SnSiGe2 in #156 (under uniaxial strain of +4.5% in the [1-100] direction) was studied in DFT-PBEsol (remark: doubtful: differences from other cells or methods may come from unequal k-meshes, smearings or other settings), where its lowest ω_opt(Γ) (< 0 if imaginary) equals 32.15 cm^-1.

Within DFT-PBEsol, Cd2Zn4Se4STe in #1 (fixed Mg2Zn4Se4STe cell) (remark: without LO-TO splitting) is found to have a highest phonon wavenumber at q = 0 (without LO–TO splitting) of 317 cm^-1.

In experiments on Ba3SiO (orthorhombic inverse perovskite, Pnma) at ambient pressure, the band gap is 0.62 eV (ceramic, 300 K, diffuse reflectance). Ba3SiO in #74 (6 GPa) was studied in BEEF-vdW, where its theoretical E_g equals 0.00 eV.

In the lab, PdAs2 (Pa-3) shows a volume of 17.81 Å³/atom (diffraction). PdAs2 in #205 was studied in PET-OMAD-S (machine-learned potential), where its volume per atom equals 17.9 Å3/atom.

When AgCuO2 (R-3m) is measured, the volume is 12.39 Å³/atom (diffraction). AgCuO2 in #47 was studied in WC, where its volume per atom equals 12.6 Å3/atom.

Al3BP4 in #38 was studied in DFT-PBEsol, where its lowest ω_opt(Γ) (< 0 if imaginary) equals 92.98 cm^-1, its κ_l,avg (300 K) equals 37.10 W/m-K and its average κ_L at 300 K (isotopically pure) equals 37.22 W/m-K.

LiIrO2 in #164 was studied in DFT-PBEsol, where its lowest ω_opt(Γ) (< 0 if imaginary) equals -180.4 cm^-1, its mean clamped-ion dielectric constant equals 6.429, its direction-averaged n(0) equals 2.535 and its n_e − n_o equals -0.680.

TaWS3Te in P3m1 was studied in HSE06+D3(BJ), where its lowest ω_opt(Γ) (< 0 if imaginary) equals 30.66 cm^-1.

RbInSe in #63 (under uniaxial strain of +1% in the [010] direction) was studied in mBJ, where its theoretical E_g equals 0.58 eV.

Within SevenNet-l3i5 (machine-learned potential), Sc2N in #164 is found to have a bulk modulus B of 110 GPa.

Within DFT-r2SCAN, KInO2 in #194 is found to have a volume per atom of 14.5 Å3/atom.

Ta3ZrVN5 in #156 was studied in r2SCAN+SOC, where its formation energy per atom equals -1.31 eV/atom.

LiCa4Ga3N6 in #229 was studied in SevenNet-0 (machine-learned potential), where its formation energy per atom equals -0.39 eV/atom.

NiNb in #11 was studied in DFT-HSE06, where its volume per atom equals 14.0 Å3/atom.

LaAuS2 in #166 was studied in vdW-DF3-opt2, where its theoretical minimum direct band gap equals 2.497 eV.

SrAu2O2 in #141 was studied in DFT-PBEsol, where its volume per atom equals 17.1 Å3/atom.

TiBr2Cl in P1 was studied in r2SCAN+D3(BJ) (remark: without LO-TO splitting), where its highest phonon wavenumber at q = 0 (without LO–TO splitting) equals 337 cm^-1.

Within DFT-HSE06, Au3Ag3Sn2 in #187 is found to have a density of states within about 0.2 eV of the Fermi energy of 0.214 states/eV per atom.

MgCd2HgS4 in #6 was studied in PET-MAD-S 1.6 (machine-learned potential), where its G_VRH equals 15.88 GPa, its aggregate Young's modulus Y (VRH) equals 43.70 GPa, its Hill-averaged Poisson ratio equals 0.376, its longitudinal acoustic velocity (polycrystalline average) equals 4.067 km/s, its polycrystalline transverse sound velocity equals 1.814 km/s and its Debye temperature from elastic wave velocities equals 208.8 K.

MgMoSe4 in #15 (ε_biax = -3% in the (010) plane) was studied in DFT (LDA), where its density of states within about 0.4 eV of the Fermi energy equals 0.372 states/eV per atom, its strain energy equals 11.25 meV atom⁻¹ and its mean in-plane stress σ_∥ (positive = tensile) equals -2.429 GPa.

Experimentally, HfN (Fm-3m) has a volume of 11.53 Å³/atom (diffraction). delta-HfN was studied in PET-OMat-S (machine-learned potential), where its volume per atom equals 11.6 Å3/atom.

In4N2PSb in #156 (ε_biax = -2% in the (0001) plane) was studied in DFT-r2SCAN, where its unit-cell edge length a equals 3.846 angstrom, its mass per unit volume equals 6.159 g/cm³, its mean nearest-neighbour (NN) spacing equals 2.334 angstrom, its shortest center-to-vertex distance in the In coordination polyhedron equals 2.171 angstrom and its ε_zz (z normal to the (0001) plane) equals 1.791 %.

Cs2OsO2F4 in #12 was studied in DFT-r2SCAN, where its mean interatomic distance between cesium and its 12 nearest neighbouring atoms equals 3.196 angstrom.

BeCd2SeTe2 in #44 was studied in OFR2, where its volume per atom equals 27.9 Å3/atom.

Within DFT-r2SCAN, La2FeZnO6 in #148 (5 GPa) (remark: doubtful) is found to have a volume per atom of 11.6 Å3/atom.

Within DFT-HSE06, CaMg2Ag2 in #139 (ε_biax = -1% in the (100) plane) is found to have a volume per atom of 24.0 Å3/atom.

Within DFT (LDA), In2Ga2N3As in Pmm2 (on the lattice of In2Al2N3As) is found to have a density of states within about 0.2 eV of the Fermi energy of 0.109 states/eV per atom.

In3Ga2AlP2As4 in P1 was studied in DFT-HSE06, where its highest zone-center phonon frequency of the computed cell equals 394.6 cm^-1 and its alloy formation enthalpy from the R3 parent compounds Ga5AlP2As4 and In5AlP2As4 equals 9.060 meV atom⁻¹.

BaSr2SnC in #123 was studied in DFT-PBEsol, where its bulk modulus B equals 34 GPa.

Li2AgBiBr6 in #146 (ε_biax = +1% in the (0001) plane) was studied in DFT-r2SCAN, where its ε_zz (z normal to the (0001) plane) equals -0.931 %.

Within DFT-HSE06, TlCdRhBr6 in #149 is found to have a volume per atom of 33.5 Å3/atom.

CuAlBr4 in #82 was studied in DFT-PBEsol (remark: doubtful: it relaxed to a cell whose proportions differ from the given one's by over 8%), where its mean clamped-ion dielectric constant equals 3.681, its direction-averaged n(0) equals 1.919 and its n_e − n_o equals 0.053.